DFT results

- Al3GaAs4 (space group P-43m), neutral Ga interstitial, 32-atom cell: PBEsol maximum change in position of a host atom 0.251 Å
- alpha-silver(II) fluoride, freestanding sheet, 1L: PBE+D3(BJ) density of states within about 0.2 eV of the Fermi energy 0.819 states/eV per atom
- corundum-type Ti2O3 (space group R-3c): PBEsol atomic volume 10.2 Å³ per atom [measured: volume = 10.53 Å³/atom (diffraction)]
- In2Ga4PSbAs4 (space group Pm): PBE E_f -0.26 eV/atom
- ordered GeSb2S1.5Te2.5 (space group Pm): rev-vdW-DF2 average layer spacing d_avg 13.73 Å
- fcc titanium: LDA atomic volume 16.1 Å³ per atom [measured: Ti (P63/mmc): volume = 17.66 Å³/atom (diffraction)]
- Ta2Se (space group P4/nmm): rev-vdW-DF2 density of states within about 0.2 eV of the Fermi energy 0.644 states/eV per atom
- ordered Hf0.5Zr0.5N (space group C2/m): PBEsol E_f -1.98 eV/atom
- ordered SnS1.5Se0.5 (space group P3m1), P_S (site 3 of 3), 1 of 12 replaced: PBE+D3(BJ) (remark: doubtful: the moment doesn't fit the electron count, so bands are partly filled on this k-mesh) theoretical largest spacing between adjacent energy levels near the Fermi level 0.412 eV, theoretical energy separation between the highest filled and lowest empty states 0.000 eV
- zirconium digermanide (space group Cmcm): PBE (remark: doubtful: it includes the strain energy of another functional's geometry) E_f -0.60 eV/atom
- GaAl2As3 (100) surface (space group Imm2), slab thickness = 12.1 Å: PBEsol surface energy γ 0.78 J m⁻²
- PtCdPb, (110)-oriented slab, approximately 9 Å thick: PBE density of states within about 0.2 eV of the Fermi energy 0.466 states/eV per atom